First-principles data

Ti3Nb3SnSb in R3, no. 146 was studied in PBE, where its volume equals 18.5 Å³/atom.
Measurements on CsAgO (I4/mmm) at ambient pressure find a volume of 26.96 Å³/atom (diffraction). Within MACE-MPA-0 (machine-learned potential), CsAgO in I4/mmm (at 6 GPa) is found to have a volume of 23.7 Å³/atom.
Within PBEsol, ordered CdS0.4Se0.4Te0.2 in I-4m2, no. 119 (under 0.5 GPa pressure) is found to have a volume of 27.7 Å³/atom.
Within PBEsol, IrCuAl2 in Cmme, no. 67 (biaxial ε∥ = +2.4%, (010) plane) is found to have a volume of 13.7 Å³/atom.
AgCuAl2 in Pmm2 was studied in EAM (force field) (remark: doubtful: it relaxed to a cell whose proportions differ from the given one's by over 8%), where its volume equals 15.8 Å³/atom.
Zn2GeSiN4 in P21 was studied in MACE-MPA-0 (machine-learned potential), where its volume equals 11.2 Å³/atom.
ordered GaTe0.25Se0.25S0.5 in P3m1, no. 156 was studied in LDA, where its volume equals 23.6 Å³/atom.
Experimentally, PbZrO3 (Pbam) has a volume of 14.25 Å³/atom (300 K, diffraction). Within SevenNet-0+D3(BJ) (machine-learned potential), PbZrO3 in P4mm, no. 99 is found to have a volume of 14.9 Å³/atom.
ordered Sn0.5Si0.5Ge4C in Cm, no. 8 (biaxial ε∥ = -0.8%, (010) plane) was studied in PET-MAD-S 1.6 (machine-learned potential), where its volume equals 19.2 Å³/atom.
Within LDA, full-Heusler LiPd2Ge is found to have a volume of 13.1 Å³/atom.
Within r2SCAN+D3(BJ)-ATM, LaRu4P12 in Im-3, no. 204 ([001] axis strained uniaxially by +0.5%) is found to have a volume of 15.4 Å³/atom.
Within r2SCAN, ordered PtNi3Ge0.5Si3.5 in Pm, no. 6 (biaxial ε∥ = -1%, (001) plane) is found to have a volume of 12.8 Å³/atom.
HfPtS4 in P3m1, no. 156 was studied in rev-vdW-DF2, where its volume equals 20.9 Å³/atom.
Within MACE-MPA-0+D3(BJ) (machine-learned potential), Ga2AlAs3 in P3m1, no. 156 is found to have a volume of 22.8 Å³/atom.
PdNiSi in F-43m, no. 216 was studied in PBE, where its volume equals 14.7 Å³/atom.
Within GFN1-xTB (tight binding), ordered GaP0.5As0.5 in Cm, no. 8 is found to have a volume of 23.2 Å³/atom.